Calculated properties

Compound  Symmetry  System  Method  Remark  Result  lab value
Cu₆InAuS₄  R3̄  -  DFT (PBEsol)  -  calculated electronic band gap 0.00 eV  -
HfPtGe  F-43m  on the lattice of TiPtGe  DFT (PBEsol)  -  VRH shear modulus G 77.82 GPa; Young's modulus (Voigt–Reuss–Hill average) 211.6 GPa; elastic modulus C11 327.1 GPa; elastic modulus C12 213.6 GPa; elastic modulus C44 96.18 GPa  -
Sn6S5Se  Amm2  at 1 GPa  HSE06 hybrid DFT  -  calculated lowest direct bandgap 0.306 eV  -
ScVZn2  P4/mmm  spins ferromagnetic  SCAN  -  DOS near E_F (about ±0.4 eV) 0.567 states/eV per atom; degree of spin polarisation around E_F -14.94 %; maximum atom-resolved spin moment 2.031 μB  -
alpha-TiO  -  -  DFT-LDA  -  ΔE_f -2.97 eV per atom  formation enthalpy -2.8121 eV/atom (alpha)
Ru₂PbSi  P2₁  -  MACE-MPA-0 (machine-learned potential)  -  minimum optical phonon frequency ω_min at the Γ point (imaginary modes negative) 79.10 1/cm  -
ZrSi₃O₈  R3m  at 0.5 GPa  DFT (PBE)  -  a 5.459 Å; lattice parameter c 28.08 Å; density 2.086 g/cc; mean nearest-neighbour distance 1.646 Å; distance from silicon to the closest atom in its first coordination shell 1.606 Å; maximum first-shell Si–neighbour separation r_max 1.653 Å  -
RuCuAl₂  P4/mmm  -  DFT (PBE)  -  ΔE_f -0.50 eV per atom  -
SrPbTi₂O₆  I4̄2m  +1.5% biaxial strain parallel to (001)  DFT (PBEsol)  -  a 5.600 Å; lattice parameter c 7.753 Å; density 6.645 g/cc; mean nearest-neighbour distance 2.110 Å; distance from oxygen to the closest atom in its first coordination shell 1.938 Å; maximum first-shell O–neighbour separation r_max 1.982 Å  -
TaW₂Mo₂  Cm  -  DFT (PBEsol)  -  DOS near E_F (about ±0.2 eV) 0.421 states/eV per atom  -
HgGaSe2  I-42m  -  MACE-MPA-0 (machine-learned potential)  -  ΔE_f -0.24 eV per atom  -
Bi₂TeSe  P3m1  ε_[112̄0] = +0.5%, uniaxial  r2SCAN0  doubtful: the step to a band edge, which was taken from another method's bands, may not hold here  calculated lowest direct bandgap 0.838 eV  -
B2 NiAl  Pm3̄m  -  PET-OMAD-S (machine-learned potential)  -  cell volume per atom 11.7 Å³/atom  volume 11.96 Å³/atom (diffraction)
IrNiSi₄  R3̄m  at 2 GPa  DFT (PBEsol)  doubtful  lattice parameter c 19.17 Å  -
Al₂O₃  R3m  -  DFT (PBEsol)  -  structural energy difference relative to the C2/m form 70.01 meV per atom  -
Cd₂ZnS₃  I4̄m2  ε_[100] = +3%, uniaxial  r2SCAN meta-GGA  -  hole conductivity effective mass (directional harmonic mean) 0.396 mₑ; energy relative to the unstrained structure 3.706 meV per atom; stress along the uniaxial loading direction (positive for tension) 1.746 GPa  -